Calculated properties

WC-type NbN in P-6m2, uniaxial strain ∥ [11-20]: -1% by DFT (PBEsol) => calculated bandgap energy 0.0 eV [experiment: unstrained NbN (δ, cubic, Fm-3m): band gap = 0 eV (a metal, no gap)]
ordered Ge0.5Si0.5C in P-4m2 by PET-OMAD-S (machine-learned potential) => shear modulus (VRH average) 157.2 GPa, Young's modulus E in the Hill approximation 371.9 GPa, single-crystal elastic constant C11 432.1 GPa, single-crystal elastic constant C12 32.08 GPa, single-crystal elastic constant C13 123.1 GPa, single-crystal elastic constant C33 337.0 GPa
L12 ScAl3, (111) biaxial strain, ε = +1.6% by r2SCAN meta-GGA => cell volume per atom 17 Å^3/atom
PbGaSiH in P3m1 by HSE06 hybrid DFT => calculated bandgap energy 0.0 eV
ThCr2Si2-type BaCu2S2, (001) biaxial strain, ε = -1.5% by DFT (PBE) => ΔE vs. the undeformed cell 3.446 meV atom⁻¹, mean in-plane normal stress in the tension-positive convention -1.868 GPa
KTaO3 in Pm-3m, uniaxial strain ∥ [001]: -1.5% by rVV10 => ΔE vs. the undeformed cell 3.913 meV atom⁻¹, axial stress under uniaxial loading (tensile positive) -6.382 GPa
rock-salt NaBr in Fm-3m by WC => cell volume per atom 26 Å^3/atom [experiment: volume = 26.65 Å³/atom (305 K, diffraction)]
MgGeN2 in P3m1, (0001) biaxial strain, ε = +1.6% by WC => cell volume per atom 12 Å^3/atom
LiGaO2 in I41/amd, at the lattice parameters of LiInO2 by DFT (PBEsol) => calculated minimum vertical band gap 2.235 eV [experiment: LiGaO2 (Pna21): optical gap = 5.6 eV (at an unstated temperature, on a sample made by ion exchange)]
HfTaC in P3m1 by DFT (PBE) (remark: doubtful: it includes the strain energy of another functional's geometry) => formation enthalpy -0.6 eV per atom
Ti2RuMo in P4/mmm by r2SCAN meta-GGA => formation enthalpy -0.4 eV per atom
Nb3Sb in Pm-3n, P = 9 GPa by r2SCAN meta-GGA => cell volume per atom 18 Å^3/atom [experiment: Nb3Sb (Pm-3n) at ambient pressure: volume = 18.19 Å³/atom (diffraction)]